First-principles data

| crystal | symmetry | case | method | remark | result | experiment |
|---|---|---|---|---|---|---|
| MgZnSe2 | Pmn21 | - | PET-MAD-S 1.6 (machine-learned potential) | - | energy relative to the I-42d order -0.411 meV/atom | - |
| Ca2SnO4 | Pbam | - | HSE06+BSE | - | refractive index at 589 nm with excitons 2.028 | - |
| SrNb2O6 | P-31m | - | r2SCAN | doubtful | hole mass (harmonic mean over directions) 3.635 m_e | - |
| In5B3As5Sb3 | R3m | - | r2SCAN | - | density 5.547 g/cm³; mean distance to the nearest neighbour 2.425 Å; lattice constant a 4.100 Å; lattice constant c 83.08 Å; mean distance from the B site to its 4 nearest neighbours 2.376 Å | - |
| chalcopyrite CuGaS2 | - | (110) in-plane biaxial strain of -3.6% | PET-OMAD-S (machine-learned potential) | - | volume 18 Å³ per atom | unstrained CuGaS2 (I-42d): volume 18.75 Å³/atom (diffraction) |
| Hf2SnS4Se2 | P3m1 | under 2 GPa pressure | HSE12s | - | calculated band gap 1.2 eV | - |
| WMn2Zn | P4/mmm | - | PET-OMat-S (machine-learned potential) | - | bulk modulus 114 GPa | - |
| Pb3SnSeTe2S | Pmm2 | Pmm2 order with 46% unlike pairs | r²SCAN50 | doubtful: the cell's symmetry or starting geometry may have kept it from a lower structure | calculated band gap 2.2 eV | - |
| Zr4Ir2Co | R-3m | - | PBEsol | - | lattice constant a 4.535 Å; lattice constant c 22.09 Å; density 10.23 g/cm³; mean distance to the nearest neighbour 2.763 Å; shortest distance from Ir to its first shell of neighbours 2.752 Å; longest distance from Ir to its first shell of neighbours 2.796 Å | - |
| HfMo2Se4Te2 | Cm | - | HISS | - | density of states within about 0.2 eV of the Fermi level 0.318 states/eV per atom | - |
| IrB | Cmcm | (010) plane strained biaxially by +3%, remaining dimensions unchanged | rev-vdW-DF2 | - | density of states within about 0.2 eV of the Fermi level 0.121 states/eV per atom | - |
| MnGeCl4 | C2/m | - | r²SCAN+rVV10 | doubtful | hole mass (harmonic mean over directions) 1.469 m_e | - |